DFT results

| compound | space group | functional | remark | result | observed |
|---|---|---|---|---|---|
| TaNi2Ir | Cmcm | r2SCAN | - | formation energy -0.50 eV/atom | - |
| MoReN2F4 | Imm2 | r²SCAN+U | - | formation energy -1.62 eV/atom | - |
| Ag2NiO2 | R-3m | PBEsol | - | volume per atom 11.7 Å^3/atom | volume = 11.82 Å³/atom (diffraction) |
| Cs3InH6 | I4/m | r2SCAN | - | volume per atom 21.8 Å^3/atom | - |
| samarium orthoferrite | R3c | r2SCAN | 4f moments left out | net spin moment 0.00 μ_B/atom | SmFeO3 (orthoferrite, Pnma): saturation moment per atom = 0.0082 μB (in a saturating field, weak ferromagnetic moment of canted antiferromagnet) |
| Ca2MnTaO6 | P21/m | r²SCAN+U | - | band-edge d-orbital character (lesser of donor at the valence edge and acceptor at the conduction edge) 3 % | - |
| Re3OsIrAl5 | P4mm | r2SCAN | - | net spin moment 0.00 μ_B/atom | - |
| CoNi2B3 | Cmcm | r2SCAN | - | bulk modulus 286 GPa | - |